DFT results

DFT-LDA gives inverse Heusler Mn2FeGa (F-43m, No. 216) (ε_biax = -2% in the (001) plane) (remark: doubtful) a net magnetic moment of 0.27 μB/atom. Measurements on unstrained Mn2FeGa (tetragonal Heusler (D0_22-type), I4/mmm) find a saturation moment per atom of 0.1775 μB (5 K, magnetometry).
DFT (PBEsol) predicts that tetragonal TiAgCu (I4mm, No. 107) has a net magnetic moment of 0.11 μB/atom.
r2SCAN meta-GGA predicts that orthorhombic iron(III) niobate (F222, No. 22) has a net magnetic moment of 0.00 μB/atom.
r2SCAN meta-GGA gives cubic LiCo2Si (Fm-3m, No. 225) (in the LiRh2Si lattice) a net magnetic moment of 0.00 μB/atom.
r2SCAN+D3(BJ)+SOC predicts that monoclinic VSeBr (P2_1/m, No. 11) has a net magnetic moment of 0.67 μB/atom.
r2SCAN meta-GGA gives Y2FeNi (P4/mmm) a net magnetic moment of 0.45 μB/atom.
WC gives trigonal MoCdInF6 (P312, No. 149) a net magnetic moment of 0.33 μB/atom.
PBEsol+D3(BJ) gives tetragonal Ba2CuAuO4 (P4/mmm, No. 123) (ε_biax = -2% in the (100) plane) a net magnetic moment of 0.00 μB/atom.